Task: estimate the MACE-MPA-0 (machine-learned potential) result for Ni₄AgIn (Cmmm) (remark: without LO-TO splitting).
Answer: ω_max(Γ) 222 cm-1

Task: estimate the PET-MAD-S 1.6 (machine-learned potential) result for Cd₃HgZn₂Te₆ (Cm) (+3% (100) biaxial strain) (remark: without LO-TO splitting).
Answer: ω_max(Γ) 169 cm-1

Task: estimate the PET-OMat-S (machine-learned potential) result for B₄P₂AsSb (Amm2) (remark: without LO-TO splitting).
Answer: ω_max(Γ) 736 cm-1

Task: estimate the DFT-PBEsol result for Co₂IrZn (P4/mmm) (remark: without LO-TO splitting).
Answer: ω_max(Γ) 248 cm-1

Task: estimate the hybrid DFT (HSE06) result for NiPtSn₂ (P3̄m1) (remark: without LO-TO splitting).
Answer: ω_max(Γ) 244 cm-1

Q: What does hybrid DFT (HSE06) give for V₂Al (Cmcm) (+3% biaxial strain in (010), no Poisson relaxation) (remark: without LO-TO splitting)?
A: The ω_max(Γ) is 355 cm-1.

Task: estimate the DFT-PBEsol result for La₂CP₃ (Imm2) (remark: without LO-TO splitting).
Answer: ω_max(Γ) 689 cm-1

Q: What does DFT-PBEsol give for zinc-blende mercury(II) telluride (uniaxially strained by +1% along [111]) (remark: without LO-TO splitting)?
A: The ω_max(Γ) is 109 cm-1.
Experiment gives HgTe (zinc blende, F-43m) a highest zone-centre phonon of 116 cm⁻¹ (film, 1.5 K, resonant Raman scattering).

Task: estimate the DFT (r2SCAN) result for ScPt₂Zn (I4/mmm) (uniaxial [100] strain of -2.25%, laterally clamped) (remark: without LO-TO splitting).
Answer: ω_max(Γ) 281 cm-1

Task: estimate the PET-OMat-S (machine-learned potential) result for Cu₃AsSe₄ (P4̄3m) (external pressure of 0.5 GPa) (remark: without LO-TO splitting).
Answer: ω_max(Γ) 204 cm-1

Q: What does DFT-PBEsol give for ordered Ba₂Sb₀.₅As₀.₅ (P4/mmm) (remark: without LO-TO splitting)?
A: The ω_max(Γ) is 127 cm-1.

Task: estimate the DFT-PBEsol result for MgZn₂SeTe₂ (P3m1) (uniaxially strained by +2.4% along [0001]) (remark: without LO-TO splitting).
Answer: ω_max(Γ) 300 cm-1